Calculated properties

- 3R-WSe2: r2SCAN and r2SCAN+rVV10 high-frequency dielectric constant ε_∞ 11.7, ionic contribution to the dielectric constant 0.12, RI 3.42, birefringence 1.280, sub-bandgap reflectance 0.300, electronic contribution to the polarizability 11.6 Å³ per formula unit; vs observed: WSe2 (P63/mmc): refractive index 4.5 (at 589 nm, only one index listed); WSe2 (layered, uniaxial, P63/mmc): size of the birefringence 1.34 (at 1550 nm, optically negative, spectroscopic ellipsometry)
- MgZrN2 (R-3m, rhombohedral), at 600 K: DFT (r2SCAN) a-axis phonon thermal conductivity κ_ph 8.4 W m⁻¹ K⁻¹, lattice thermal conductivity κ_l in the b direction 8.4 W m⁻¹ K⁻¹, κ_ph ∥ c 5.0 W m⁻¹ K⁻¹